Crystal, Space group, System, Method, Remark, Result, expt.
CaRu2P2, I4/mmm, on the lattice of YbRu2P2, hybrid DFT (HSE06), -, computed band gap 0.00 eV, -
Mg2Hg4Se3S3, P1, -, optB86b-vdW, -, effective mass of electrons 0.07 m0, -
Na2SiSeO6, R3, +1.5% biaxial strain in the (11-20) plane, r2SCAN0, -, computed band gap 6.43 eV, -
Mn2CoSn, F-43m, -1.2% uniaxial strain along [111], HSE03, -, computed band gap 0.00 eV, -
Rb2SrCd2S4, C2/m, -, PET-OMAD-S (machine-learned potential), -, G_VRH 13.76 GPa; Young's modulus E in the Hill approximation 34.95 GPa; Poisson's ratio νH in the Hill approximation 0.270; polycrystalline longitudinal elastic wave velocity vl 3.284 km s⁻¹; transverse acoustic velocity vT in polycrystalline form 1.844 km s⁻¹; Debye temperature ΘD from the average sound velocity 201.5 K, -
RuPtO4, Cmmm, "+2.4% biaxial strain in the (001) plane, other dimensions held", SevenNet-0 (machine-learned potential), -, "ΔE vs. the undeformed cell 18.05 meV/atom; average in-plane normal stress (+ tensile, − compressive) 10.34 GPa", -
Mn2C, Pnnm, -, hybrid DFT (HSE06), doubtful, computed band gap 0.00 eV, -
Na2HOBr, P21/m, -, AM05, -, one-third of the trace of the high-frequency dielectric tensor 2.698; long-wavelength index of refraction (isotropic average) 1.643, -
CdInAlTe4, I-4, -, HISS+SOC, -, effective mass of electrons 0.18 m0, -
B2NP, I-42d, -, DFT-PBEsol, -, effective mass of electrons 0.33 m0, -
V3Mo3Al2C4, P3m1, -, MS1, doubtful: it includes the strain energy of another functional's geometry, ΔEf -0.21 eV/atom, -
LaCoGe3, I4mm, -, LAK, -, electronic density of states near the Fermi level (within about 0.2 eV) 0.361 states/eV per atom, -
Sr4CaCdO6, C2/m, -, AM05, -, computed band gap 2.75 eV, -
33R-silicon carbide, -, -1% biaxial strain in the (11-20) plane, DFT (r2SCAN), -, computed band gap 2.24 eV, "unstrained SiC (33R, R3m): band gap 3.0 eV (4.2 K)"
K2CaI3Br, Cm, -, DFT (r2SCAN), -, one-third of the trace of the high-frequency dielectric tensor 3.099; long-wavelength index of refraction (isotropic average) 1.760, -
β-ZrSi, Cmcm, -, DFT-PBEsol, -, atomic volume 17.2 Å³/atom, volume 17.49 Å³/atom (diffraction)